Simulation summary

At the DFT (r2SCAN) level, Pb2OPo (space group P4/nmm) (remark: doubtful) shows an electron effective mass m* of 0.41 m_e.
According to DFT (r2SCAN), AgAuPt$_7$Pd$_2$ (space group Cm, monoclinic) (biaxial ε$_∥$ = -0.5%, (010) plane) has an electronic density of states near the Fermi level (within about 0.4 eV) of 1.233 states/eV per atom, a strain energy per atom of 0.287 meV/atom and an average in-plane stress (tensile positive) of -0.662 GPa.
At the DFT (LDA) level, cubic CsPbBr3 (space group Pm-3m) shows a volume per atom of 38 Å³/atom. When it is measured, the volume is 40.45 Å³/atom (diffraction).
According to rev-vdW-DF2, SnSi3O6 (space group R3) (on the lattice of SnGe3O6) (remark: doubtful: two programs disagree under rev-vdW-DF2) has a directionally averaged hole effective mass (harmonic mean) of 0.726 m_e.
At the DFT (LDA) level, Al4GaAs5 (space group I-4) shows a formation enthalpy of -0.4 eV per atom.
According to DFT-PBEsol, Mg4La2AuAg (space group Amm2) (+1.2% biaxial strain in the (010) plane) has an electronic density of states near the Fermi level (within about 0.4 eV) of 0.664 states/eV per atom, a strain energy per atom of 1.055 meV/atom and an average in-plane stress (tensile positive) of 0.607 GPa.
According to vdW-DF2, Gd$_2$CN$_2$O$_2$ (space group P$\bar{3}$m1, trigonal) (+1.6% equibiaxial strain in (0001), other strain components zero) has a largest local spin magnetic moment μ$_{spin}$ of 6.755 μB.
At the rSCAN level, Pb$_3$Ge$_5$ (space group R3m, rhombohedral) shows a calculated bandgap energy of 0.0 eV.
According to PBEsol+D3, hexaiododisilane (space group R$\bar{3}$, rhombohedral) has an electron effective mass m* of 0.78 m_e.
According to hybrid DFT (HSE06), Ba4AsO6 (space group R-3c) has a lowest zone-centre optic mode frequency (negative when imaginary) of -701.9 1/cm.
At the rev-vdW-DF2 level, CoAg$_2$GeSe$_4$ (space group Pmn2$_1$, orthorhombic) (spiral order, spins rotating in 90° steps) shows a net spin moment of 0.0 μB/atom.
At the LAK level, BaHSI (space group P6$_3$mc, hexagonal) shows a formation enthalpy of -1.6 eV per atom.
According to HSE06+D3, C5H8Te3 (space group C2/c) has a calculated smallest valence-to-conduction band gap at the same k-point of 1.653 eV and a directionally averaged hole effective mass (harmonic mean) of 1.544 m_e.
According to hybrid DFT (HSE06), ordered Hf$_{0.5}$Zr$_{0.5}$Ag$_4$ (space group C2/m, monoclinic) ([100] axis strained uniaxially by +3.6%) has a volume per atom of 18 Å³/atom.
According to DFT-PBEsol, aluminum selenide (space group Pna2$_1$, orthorhombic) has a calculated smallest valence-to-conduction band gap at the same k-point of 0.987 eV. In the lab, Al2Se3 (wurtzite, P63mc) shows a band gap of 3.1 eV (298 K).
According to DFT (r2SCAN), Sc2RuPt (space group Fm-3m) has an electronic density of states near the Fermi level (within about 0.2 eV) of 0.261 states/eV per atom, a ⟨v$_F$⟩ of 5.500 10⁵ m/s, a Hill-averaged shear modulus G$_H$ of 64.43 GPa, a Hill-averaged Young's modulus of 170.2 GPa, a C$_{11}$ of 233.9 GPa and a C$_{12}$ of 120.9 GPa.